Computed values

According to LDA, Mg₃Pd₃P₄ [P4̄3m] (remark: doubtful) has a density of states N(E) averaged over approximately EF ± 0.2 eV of 0.445 states/eV per atom. At the HSE06 level, ordered Cs₂Se₀.₂₅S₀.₂₅Te₀.₅ [P2/m] shows a conduction-band effective mass of 0.34 mₑ. According to r2SCAN, GaPbIO₆ [P312] has a Debye temperature from elastic constants of 367.5 K. According to PBEsol, TaMoC2 [P-6m2] has a ΔEf of -0.2 eV/atom. At the r2SCAN+SOC level, ZrIr₆Al [P4/mmm] (uniaxial strain ε = +2% along [001]) shows a cell volume per atom of 15 A^3/atom. According to r2SCAN, Ta₃Nb₂Fe [Cmmm] (opposite spins on successive (001) layers) has a density of states N(E) averaged over approximately EF ± 0.4 eV of 1.059 states/eV per atom, a largest local spin magnetic moment μ_spin of 1.858 Bohr magnetons and an E − EFM (reference started ferromagnetic) of 63.01 meV per Fe atom. According to HSE06, SrZrTeO6 [P312] has a conduction-band effective mass of 0.56 mₑ. According to optB88-vdW, BaPtGe₂ [R3̄m] (remark: doubtful: it includes the strain energy of another functional's geometry) has a ΔEf of -0.7 eV/atom. According to rVV10, C4H5N3Se [P-1] has a conduction-band effective mass of 1.94 mₑ. According to r2SCAN, CO₂ (carbon dioxide) [Cmce] (pressurized to 0.5 GPa) has a conduction-band effective mass of 0.70 mₑ. According to PBEsol, NiPd₂Co [I4/mmm] has a net magnetization of 0.8 Bohr magnetons per atom. Experimentally, Cu3Se2 (P-421m) has a volume of 17.56 Å³/atom (diffraction). At the r2SCAN level, Cu₃Se₂ [R32] shows a cell volume per atom of 17 A^3/atom. According to vdW-DF2, Cu₂HgSiSe₄ [I4̄2m] has a ΔEf of -0.2 eV/atom. According to optPBE-vdW, LaYRh₂In₄ [C2/m] (pressurized to 1.5 GPa) has a cell volume per atom of 23 A^3/atom. At the PET-OMat-S (machine-learned potential) level, Mg₂FeCu₃ [R3̄m] (remark: not the ground state) shows a Voigt–Reuss–Hill shear modulus of 38.55 GPa, a polycrystalline Young's modulus (Hill) of 101.0 GPa, an elastic stiffness coefficient c11 of 144.1 GPa, an elastic stiffness coefficient c12 of 56.23 GPa, an elastic stiffness coefficient c13 of 60.69 GPa and an elastic stiffness coefficient c33 of 158.7 GPa. Experimentally, unstrained Mo3Si (Pm-3n) has a band gap of 0 eV (a metal, no gap). At the rSCAN level, A15 Mo3Si [Pm-3n] (-4.5% uniaxial strain along [001]) shows a calculated energy band gap of 0.0 eV. At the SevenNet-0 (machine-learned potential) level, ordered Zn₀.₆Hg₀.₄Se₀.₂Te₀.₈ [R3m] shows a cell volume per atom of 31 A^3/atom. According to MS2, CsKVF2Br4 [I-4m2] has a largest local spin magnetic moment μ_spin of 0.948 Bohr magnetons. According to PBEsol, Rb₂CuAuI₆ [I4/mmm] has a conduction-band effective mass of 0.26 mₑ. At the r2SCAN level, Pt₇Ag [Fm3̄m] shows a cell volume per atom of 15 A^3/atom. At the r2SCAN level, Pb₃Sn₂CdS₆ [C2/m] shows a lowest q = 0 optical phonon frequency ν_opt (minus sign if imaginary) of 26.33 1/cm. According to PBEsol, TiTa₂Mo [P4/mmm] has a cell volume per atom of 17 A^3/atom. According to HSE06, Y₆NiGe₂ [P6̄2m] (+2% equibiaxial strain in (101̄0)) has a calculated energy band gap of 0.0 eV. According to SOGGA, Ti₃VC₃ [Cmcm] has a cell volume per atom of 11 A^3/atom.